First-principles data

Crystal & Symmetry & Case & expt. & Method & Remark & Average volume per atom [Å3/atom] \\
\hline
ordered Cs0.75Na0.25Au & Pm-3m & - & - & r2SCAN & - & 44 \\
MgVBr4 & P2/m & - & - & rVV10 & - & 26 \\
GeSiCSn & P3m1 & - & - & PBEsol & - & 18 \\
intermetallic Mn2AlPb & I4mm & - & - & PET-OMat-S (machine-learned potential) & - & 17 \\
TlCdInI3Br3 & P1 & - & - & optB88-vdW & - & 37 \\
palladium platinum antimonide PdPt2Sb2 & R-3m & -1% uniaxial deformation along [1-100] & - & PBEsol & - & 19 \\
intermetallic Sc2AgGa3 & Pmm2 & 8 GPa & - & vdW-DF3-opt1 & - & 16 \\
Hf2ZrGa3Al6 & Fmmm & +1.6% biaxial strain in the (001) plane & - & r2SCAN+SOC & - & 18 \\
barium calcium sulfide Ba2CaS3 & P-3m1 & - & - & SevenNet-l3i5 (machine-learned potential) & - & 30 \\
ordered FeSi0.5Ge0.5 & P4/mmm & - & - & r2SCAN & - & 11 \\
ordered Sr0.75Ca0.25O & Pm-3m & - & - & MACE-MPA-0 (machine-learned potential) & - & 17 \\
intermetallic Mg3Pd6AgAu2 & C2/m & - & - & PBEsol & - & 15 \\
GeIBr2 & C2/m & at 8 GPa & - & r2SCAN+rVV10 & - & 27 \\
ordered Mg0.5Cd0.5S & R3m & 6 GPa & - & LDA & - & 21 \\
CuHg2GaSe2S2 & P1 & - & - & vdW-DF-cx & - & 24 \\
MgCdZn3S5 & R3m & -2% biaxial strain in the (0001) plane & - & PBEsol & - & 20 \\
barium strontium arsenide Ba2SrAs2 & P-3m1 & (0001)-plane biaxial strain: +1.5% & - & PET-OMAD-S (machine-learned potential) & - & 36 \\
intermetallic RhNiZn2 & Fm-3m & - & - & WC & - & 12 \\
ordered In0.5Al0.5P0.25As0.75 & P3m1 & (10-10)-plane biaxial strain: +1.2% & - & PET-MAD-S 1.6 (machine-learned potential) & - & 25 \\
YBiO2Se & Cmcm & - & - & LDA & - & 17 \\
ZrWIr6 & P4/mmm & - & - & PBEsol & - & 15 \\
SiGe3 & Imm2 & - & - & r2SCAN & - & 22 \\
intermetallic Ca2ScAg3 & P4/mmm & - & - & PET-OMAD-S (machine-learned potential) & - & 22 \\
SbGa3Se4S2 & Cm & - & - & PBEsol & - & 25 \\
alpha-AlF3 & R-3c & - & volume = 10.90 Å³/atom (diffraction) & vdW-DF-C09 & - & 10 \\
cesium magnesium arsenide CsMgAs & P4/nmm & - & - & LDA & - & 28 \\
TiTa2Si2C5 & P3m1 & - & - & HSEsol & - & 12 \\
LiAlPb2O6 & R3 & - & - & SevenNet-l3i5 (machine-learned potential) & - & 12 \\
Mg2HgN2 & C2/m & - & - & r2SCANh & - & 15 \\
titanium tantalum molybdenum germanide Ti6TaMoGe4 & C2/m & - & - & vdW-DF3-opt2 & - & 16 \\
gold copper fluoride AuCuF6 & R-3 & - & - & LDA & doubtful: it relaxed to a cell whose proportions differ from the given one's by over 8% & 12 \\
GeC & P42/mnm & - & - & GFN1-xTB (tight binding) & - & 13 \\